{"compound": "K2Cu2ThS4", "space_group": "C2/m", "method": "r2SCAN+rVV10", "volumetric mass density [g/cm³]": 4.60, "E_hull (compound itself excluded from the hull) [meV atom⁻¹]": 0, "E_coh per atom [eV atom⁻¹]": 4.62}
{"compound": "HfSiS", "space_group": "P4/nmm", "method": "r2SCAN+rVV10", "average volume per atom [A^3/atom]": 16.5, "experiment": "volume = 16.52 Å³/atom (diffraction)"}
{"compound": "CdSiO3", "space_group": "R-3", "method": "DFT-HSE06", "calculated band gap E_g [eV]": 4.18, "experiment": "CdSiO3 (P21/c): band gap = 5.1 eV (powder, 10 K, synchrotron UV-VUV luminescence excitation edge)"}
{"compound": "NaMoS2", "space_group": "C2/c", "method": "DFT-HSE06", "calculated band gap E_g [eV]": 2.43}
{"compound": "K3LaP6", "space_group": "R-3c", "method": "r2SCAN+rVV10", "calculated band gap E_g [eV]": 0.48}
{"compound": "Ta5S2", "space_group": "I4/mmm", "method": "r2SCAN+rVV10", "formation enthalpy [eV atom⁻¹]": -0.61}
{"compound": "Ti2OI2", "space_group": "I4/mmm", "method": "r2SCAN linear response, Monte Carlo", "Néel temperature from linear-response theory [K]": 421}
{"compound": "RbLuHfO4", "space_group": "Pmmn", "method": "HSEsol", "calculated E_g^dir [eV]": 5.43, "calculated E_g (with SOC) [eV]": 5.39, "volumetric mass density [g/cm³]": 6.81, "E_hull (compound itself excluded from the hull) [meV atom⁻¹]": 30}
{"compound": "Cs2TlCrF6", "space_group": "Fm-3m", "method": "DFT-PBE", "calculated band gap E_g [eV]": 2.36}
{"compound": "LaFeO4", "space_group": "I41/amd", "method": "r2SCAN+U", "average volume per atom [A^3/atom]": 15.0}
{"compound": "Ba2HfMoO6", "space_group": "P4/mmm", "method": "r2SCAN+U", "compression modulus [GPa]": 174}
{"compound": "Li2MnO2", "space_group": "I212121", "method": "DFT-HSE06", "formation enthalpy [eV atom⁻¹]": -1.87}
{"compound": "RbNb2O4", "space_group": "Pmm2", "method": "DFT-r2SCAN", "highest magnetic moment on any atom [Bohr magnetons]": 0.15, "magnetization [T]": 0.00, "abs(P(E_F)) [%]": 91}
{"compound": "ZrVF6", "space_group": "Fm-3m", "method": "DFT-HSE06", "calculated E_g^dir [eV]": 3.56, "volumetric mass density [g/cm³]": 3.13}
{"compound": "orthorhombic perovskite NaMgH3", "method": "G0W0 with the Bethe-Salpeter equation (from r2SCAN)", "calculated optical bandgap at the G0W0/BSE level [eV]": 5.61, "lowest direct excitonic transition energy from G₀W₀ and the Bethe–Salpeter equation [eV]": 5.61, "calculated binding energy of the exciton associated with the optical gap [eV]": 0.58}
{"compound": "ordered K0.5Li0.5MgH3", "space_group": "P312", "method": "DFT-HSE06", "calculated band gap E_g [eV]": 4.37}